crystal	symmetry	case	experimental value	method	remark	result
Sc3Ni4Zn2	C2/m	on the lattice of Sc3Pd4Zn2	-	hybrid DFT (HSE06)	-	DOS near EF (about ±0.2 eV) 0.456 states/eV per atom
Ag1 Ta3	Cmmm, #65	under 8 GPa	-	DFT (LDA)	-	DOS near EF (about ±0.2 eV) 0.757 states/eV per atom; average Fermi velocity 4.254 10⁵ m/s
Mg1 Sc3 Se1	Cmcm, #63	-	-	DFT (r2SCAN)	doubtful: the average over energy may be far from the value at the Fermi level itself, and can even change the other way	DOS near EF (about ±0.2 eV) 0.810 states/eV per atom
S3 Ti2	R-3c, #167	-	-	r2SCAN-L	-	DOS near EF (about ±0.2 eV) 0.692 states/eV per atom
Fe1 Hf1 Mn1 Sn2	I-4m2, #119	-	-	DFT (LDA)	-	DOS near EF (about ±0.2 eV) 0.726 states/eV per atom; electron spin polarization in an energy window around EF -0.69 %; C11 127.5 GPa; C12 145.7 GPa; C13 103.0 GPa; C33 176.1 GPa
Se1 Ti1	Pnma, #62	-3.6% (001) biaxial strain	-	LAK	-	DOS near EF (about ±0.2 eV) 0.461 states/eV per atom
Cu4 Ni2 Pt1	P-1, #2	-	-	DFT (PBEsol)	-	DOS near EF (about ±0.2 eV) 0.741 states/eV per atom
Ni1 Ta7	I4/mmm, #139	under 4.5 GPa	-	optB88-vdW	-	DOS near EF (about ±0.2 eV) 0.733 states/eV per atom
C3 N1 Ti2 V2	R-3m, #166	-	C3 N1 Ti2 V2 (alloy, Fm-3m): Young's modulus = 450 GPa (sound velocity)	DFT (r2SCAN)	-	DOS near EF (about ±0.2 eV) 0.443 states/eV per atom; Hill shear modulus 213.9 GPa; E_Hill 518.4 GPa; C11 580.5 GPa; C12 140.7 GPa; C13 174.4 GPa
W2N3	P63/mmc	+3.6% uniaxial strain along [0001], other dimensions held	-	rVV10	-	DOS near EF (about ±0.2 eV) 0.409 states/eV per atom; strain energy per atom 3.940 meV atom⁻¹; tension-positive uniaxial stress 2.616 GPa
Ba2 Fe1 O6 Ta1	P4/mmm, #123	(001) biaxial strain, ε∥ = +1.6%, ε⊥ = 0	-	BLYP	not the ground state	DOS near EF (about ±0.2 eV) 0.221 states/eV per atom; electron spin polarization in an energy window around EF -67.36 %; maximum spin magnetic moment on a single atom 3.691 Bohr magnetons; strain energy per atom 7.055 meV atom⁻¹; average in-plane normal stress (+ tensile, − compressive) 4.833 GPa
C15 LaFe2	Fd-3m	-	-	mBEEF	-	DOS near EF (about ±0.2 eV) 0.988 states/eV per atom; electron spin polarization in an energy window around EF -65.58 %; maximum spin magnetic moment on a single atom 2.554 Bohr magnetons
Mo3 Rh1	Pm-3n, #223	+0.75% (110) biaxial strain	-	DFT (PBEsol)	-	DOS near EF (about ±0.2 eV) 1.281 states/eV per atom; strain energy per atom 2.086 meV atom⁻¹; average in-plane normal stress (+ tensile, − compressive) 3.076 GPa
Au1 La3 N3	P4/mmm, #123	+1.5% axial strain in the [100] direction	-	HSE03+SOC	-	DOS near EF (about ±0.2 eV) 0.233 states/eV per atom; strain energy per atom 2.069 meV atom⁻¹; tension-positive uniaxial stress 2.434 GPa
SrCuMnGe2	I-4m2	-	-	TM	-	DOS near EF (about ±0.2 eV) 0.441 states/eV per atom; electron spin polarization in an energy window around EF -3.58 %; maximum spin magnetic moment on a single atom 3.421 Bohr magnetons
B1 C3 Hf4	Pm-3m, #221	-	-	DFT (LDA)	-	DOS near EF (about ±0.2 eV) 0.260 states/eV per atom
ordered Sn0.5Ge0.5Si2C2	Cm, #8	under 3 GPa	-	DFT (r2SCAN)	-	DOS near EF (about ±0.2 eV) 0.078 states/eV per atom
Co4 Fe3 Ni1	P-4m2, #115	-	-	DFT (LDA)	doubtful	DOS near EF (about ±0.2 eV) 1.563 states/eV per atom; electron spin polarization in an energy window around EF 11.95 %; maximum spin magnetic moment on a single atom 1.827 Bohr magnetons; magneto-crystalline anisotropy energy per atom (positive values indicate an easy axis) -0.014 meV atom⁻¹; magnetocrystalline anisotropy energy density (positive for an easy axis) -0.228 MJ/m³; μ_orb of the most magnetic element 0.050 Bohr magnetons
Co1 Fe3 Ni5 Pt1	Pm, #6	-	-	BEEF-vdW	-	DOS near EF (about ±0.2 eV) 0.810 states/eV per atom; electron spin polarization in an energy window around EF -59.46 %; maximum spin magnetic moment on a single atom 2.740 Bohr magnetons
C1 Ge1 Si1	P-3m1, #164	-	-	rVV10	-	DOS near EF (about ±0.2 eV) 0.176 states/eV per atom
Au1 Ca1 Ga6	P4/mmm, #123	under 20 GPa	-	DFT (LDA)	-	DOS near EF (about ±0.2 eV) 0.149 states/eV per atom
Co4Ru3Al	Cm	-	-	LDA (VWN)	-	DOS near EF (about ±0.2 eV) 1.198 states/eV per atom; electron spin polarization in an energy window around EF -18.19 %; maximum spin magnetic moment on a single atom 1.399 Bohr magnetons
Pt1 Sc1 Ti1	P-62m, #189	-	-	r2SCAN+rVV10	-	DOS near EF (about ±0.2 eV) 0.583 states/eV per atom
CoSn4	P4/nbm	+1% biaxial strain in the (001) plane, other dimensions held	-	HISS	doubtful: the cells may differ in a second way, such as a distortion that only some of them made, so their differences needn't come from the stated change	DOS near EF (about ±0.2 eV) 0.230 states/eV per atom; strain energy per atom 0.193 meV atom⁻¹; average in-plane normal stress (+ tensile, − compressive) 2.224 GPa
Ag1 Y2	P-62m, #189	under 2 GPa	-	vdW-DF-cx	-	DOS near EF (about ±0.2 eV) 0.812 states/eV per atom
Al1 Ta5 W4	P4/mmm, #123	-	-	DFT (LDA)	-	DOS near EF (about ±0.2 eV) 0.517 states/eV per atom
Al2 Mo1 Rh3	P4/mmm, #123	+1.5% axial strain in the [001] direction	-	DFT (PBEsol)	doubtful: the average over energy may be far from the value at the Fermi level itself, and can even change the other way	DOS near EF (about ±0.2 eV) 0.413 states/eV per atom
Ti3MoAl2	P-3m1	+0.75% uniaxial strain along [0001]	-	DFT (PBEsol)	doubtful: the average over energy may be far from the value at the Fermi level itself, and can even change the other way	DOS near EF (about ±0.2 eV) 0.455 states/eV per atom
Fe1 Pd1 Pt6	Pmm2, #25	-	-	DFT (r2SCAN)	-	DOS near EF (about ±0.2 eV) 1.111 states/eV per atom; electron spin polarization in an energy window around EF -17.19 %; maximum spin magnetic moment on a single atom 3.433 Bohr magnetons
rocksalt GaTe	-	ε = +1% along [110], all other strain components zero	-	vdW-DF3-opt1	-	DOS near EF (about ±0.2 eV) 0.413 states/eV per atom; average Fermi velocity 11.12 10⁵ m/s
Cr2 Pt1 Rh1	Cmmm, #65	in the V2RhPt lattice	-	PBEsol+SOC	-	DOS near EF (about ±0.2 eV) 1.212 states/eV per atom; maximum spin magnetic moment on a single atom 0.570 Bohr magnetons; maximum absolute site-resolved orbital moment m_orb 0.012 Bohr magnetons
Cd1 U1	P4/mmm, #123	-	-	DFT (PBEsol)	-	DOS near EF (about ±0.2 eV) 1.815 states/eV per atom; average Fermi velocity 2.418 10⁵ m/s; electron spin polarization in an energy window around EF 33.77 %; Hill shear modulus 72.40 GPa; E_Hill 170.2 GPa; C11 201.3 GPa